DFT-PBE run on WMoS₄, neutral molybdenum on the tungsten site (Mo(W)) in a sheet, 36-atom cell, from the pure elements finished: formation energy E_f = -0.17 eV
PET-OMat-S+D3(BJ) (machine-learned potential) run on Sb2Te3 in Pnma, sheet, 2 layers finished: cleavage energy = 0.53 J m-2
DFT-PBEsol run on La3Pb7 in Cmmm, (010) surface, 13.0 Å film finished: calculated bandgap energy = 0.00 eV
DFT-PBEsol run on In₂Ga₃As₅ in C2 (remark: without LO-TO splitting) finished: highest optical phonon frequency at Γ = 260 1/cm [experimental value: In0.4Ga0.6As (alloy, F-43m): highest zone-centre phonon = 260 cm⁻¹ (far-infrared reflectivity)]
DFT-PBEsol run on HfTiO4 in P21/m, Zr substituting for Ti, 1 in 4 finished: lattice parameter along the a axis = 6.273 Å, lattice parameter b = 3.903 Å, c-axis lattice parameter = 9.314 Å, average of the 5 shortest interatomic distances from the doping site = 2.025 Å, atomic volume change ΔΩ/Ω0 = 3.506 %
HSE06@PBE run on Mg₂PCl(112̄0) surface in P3m1, 11.9 Å film finished: calculated minimum vertical band gap = 2.320 eV
DFT (LDA) run on GaNbO4 in C2/m, (100) surface, 11.9 Å film finished: calculated bandgap energy = 3.16 eV
DFT-PBE run on CdZn2S3 in P3m1, As substituting for S (next to 1 Cd and 3 Zn), 3.7% As finished: lattice parameter along the a axis = 3.962 Å, c-axis lattice parameter = 9.781 Å, average of the 4 shortest interatomic distances from the doping site = 2.479 Å, atomic volume change ΔΩ/Ω0 = 0.484 %
DFT-r2SCAN run on Sr₃P₄ in Cc, silicon at the phosphorus position (Si(P)) (8-fold site), 1 in 16 finished: lattice parameter along the a axis = 5.873 Å, lattice parameter b = 17.45 Å, c-axis lattice parameter = 7.782 Å, average of the 2 shortest interatomic distances from the doping site = 2.266 Å, atomic volume change ΔΩ/Ω0 = 0.984 %
DFT-PBEsol run on hafnium diselenide (HfSe₂), iodine at the selenium position (I(Se)) in a sheet, under -0.8% of biaxial strain in its plane, 1 in 24 (remark: doubtful) finished: E_vac − EF = 5.03 eV
HSEsol run on Hf3ZrO8 in P1 finished: calculated largest Eg near the Fermi energy = 5.649 eV, calculated ε(lowest unoccupied) − ε(highest occupied) = 5.649 eV
RPBE run on Zn2Ti3O8 in R-3m, (0001) surface, 9.4 Å film finished: electron affinity (EA) = 4.02 eV
DFT-r2SCAN run on VZn3 in Pm-3m, In substituting for Zn, 1 in 24 finished: lattice parameter along the a axis = 3.803 Å, average of the 12 shortest interatomic distances from the doping site = 2.748 Å, atomic volume change ΔΩ/Ω0 = 1.798 %
DFT-PBE run on diamond cubic silicon(001) surface, 5.5 Å film, hydrogen-capped finished: centre-to-centre vertical distance between the film's highest and lowest atoms other than hydrogen = 4.044 Å, minimum pair distance r_min (H atoms omitted) = 2.352 Å
DFT-PBEsol run on SnCSi in P3m1 finished: mean atomic volume = 17.2 Å³/atom
DFT-PBEsol run on hafnium silicon telluride (HfSiTe), nanosheet, under +0.5% of biaxial strain in its plane finished: lattice parameter along the a axis = 3.636 Å, separation of the outermost nuclei along the surface normal = 6.895 Å
DFT-PBEsol run on NaBiSn₂O₆ in R3 finished: formation energy per atom = -1.64 eV per atom
DFT-PBEsol run on InGaN₂(112̄0) surface in R3̄m, 4.7 Å film finished: E_surf = 1.83 J m-2
DFT-PBEsol run on Ba₂MgInGe₂ in Pmm2 finished: mean atomic volume = 30.3 Å³/atom
DFT-PBEsol run on cubic zinc telluride, cadmium at the zinc position (Cd(Zn)), 1 in 16 finished: calculated largest Eg near the Fermi energy = 1.215 eV, calculated ε(lowest unoccupied) − ε(highest occupied) = 1.215 eV [experimental value: undoped ZnTe (F-43m): band gap = 2.39 eV (2 K)]
DFT-PBE run on 2H delafossite copper indium oxide, lead at the indium position (Pb(In)), 1 in 8 finished: calculated largest Eg near the Fermi energy = 0.201 eV, calculated ε(lowest unoccupied) − ε(highest occupied) = 0.000 eV
DFT-PBEsol run on ScZnInO₄(112̄0) surface in R3m, 8.5 Å film finished: valence band maximum below the vacuum level = 5.39 eV
PBE+D3(BJ) run on W4S5Se3 in Pm, V substituting for W (site 3 of 4), 12.5% V (remark: doubtful: the moment doesn't fit the electron count, so bands are partly filled on this k-mesh) finished: calculated largest Eg near the Fermi energy = 0.628 eV, calculated ε(lowest unoccupied) − ε(highest occupied) = 0.000 eV
MACE-MPA-0 (machine-learned potential) run on TaNb₃N₄ in Fmm2 finished: bulk modulus K = 408 GPa
MACE-MPA-0+D3(BJ) (machine-learned potential) run on Ti₂SiGeN₄O₂ in P1 finished: polycrystalline shear wave velocity = 3.183 km/s, Debye characteristic temperature from elastic data = 429.3 K
DFT-PBE run on C14 Laves phase ZrRe₂(101̄0) surface, 4.6 Å film finished: calculated bandgap energy = 0.00 eV [experimental value: bulk ZrRe2 (C14, P63/mmc): band gap = 0 eV (a metal, no gap)]
HSE06@PBE run on Ga₂AlP₃ in P3m1 finished: calculated bandgap energy = 2.26 eV
DFT-PBE run on stishovite (silica), (100) face, 10.5 Å film (remark: doubtful: it includes the strain energy of another functional's geometry) finished: E_surf = 1.09 J m-2 [experimental value: SiO2 (phase not stated): mean surface energy = 0.287 J/m²]
PET-OMat-S (machine-learned potential) run on InGaAl₂O₆ in R3, neutral gallium interstitial (Gaᵢ), 40-atom cell, from the pure elements finished: formation energy E_f = 6.50 eV
PW91 run on K3SbS4 in I-43m, (001) surface, 19.2 Å film finished: valence band maximum below the vacuum level = 5.52 eV
PBE+D3(BJ) run on Nb₂W₂S₇Se in P3m1, neutral tungsten on the niobium site (W(Nb)) (next to 6 S), 36-atom cell, from the pure elements finished: formation energy E_f = 0.59 eV
PET-MAD-S 1.6 (machine-learned potential) run on PbGe2C in P-6m2, (11-20) surface, 9.8 Å film finished: E_surf = 0.82 J m-2